{"formula": "ordered Cd0.5Hg0.5S0.5Se0.5", "sg": "R3m, rhombohedral", "case": "-1% biaxial strain in the (0001) plane", "xc": "PET-MAD-S 1.6 (machine-learned potential)", "mean atomic volume [Å^3/atom]": 27.2}
{"formula": "sulfur (S)", "sg": "P3_121, trigonal", "xc": "DFT (LDA)", "remark": "doubtful: it relaxed to a cell whose proportions differ from the given one's by over 8%", "mean atomic volume [Å^3/atom]": 19.7, "measured": "S (Fddd): volume = 25.76 Å³/atom (298 K, diffraction)"}
{"formula": "WCeSr2S6", "sg": "P4/mmm, tetragonal", "case": "at 8 GPa", "xc": "SevenNet-0 (machine-learned potential)", "mean atomic volume [Å^3/atom]": 23.2}
{"formula": "AuTeI", "sg": "P2_1/c, monoclinic", "case": "-3% biaxial strain in the (010) plane", "xc": "PBE+D3(BJ)", "mean atomic volume [Å^3/atom]": 30.9, "measured": "unstrained AuTeI (P21/c): volume = 32.36 Å³/atom (diffraction)"}
{"formula": "ordered Sn0.5Si0.5C", "sg": "P-4m2, tetragonal", "xc": "MACE-MPA-0 (machine-learned potential)", "mean atomic volume [Å^3/atom]": 13.3}
{"formula": "ordered Hf0.75Ti0.25O2", "sg": "Pmm2, orthorhombic", "xc": "DFT-PBE", "mean atomic volume [Å^3/atom]": 11.0}
{"formula": "CdZnS2", "sg": "P3m1", "case": "+2% uniaxial strain along [0001]", "xc": "AM05", "mean atomic volume [Å^3/atom]": 22.7}
{"formula": "Sn4Cu3Au", "sg": "P2/m, monoclinic", "case": "-0.8% biaxial strain in the (001) plane", "xc": "SevenNet-0 (machine-learned potential)", "mean atomic volume [Å^3/atom]": 20.3}
{"formula": "PbSiCSn", "sg": "R3m, rhombohedral", "xc": "rev-vdW-DF2", "mean atomic volume [Å^3/atom]": 20.0}
{"formula": "Eu3Mo2O9", "sg": "R-3c", "xc": "PBE+U", "mean atomic volume [Å^3/atom]": 13.6}
{"formula": "ordered Sn0.25Si0.75", "sg": "P-4m2, tetragonal", "xc": "PET-OMAD-S (machine-learned potential)", "mean atomic volume [Å^3/atom]": 23.2}
{"formula": "rock-salt TiN", "sg": "Fm-3m", "xc": "DFT-PBE", "mean atomic volume [Å^3/atom]": 9.6, "measured": "volume = 9.49 Å³/atom (diffraction)"}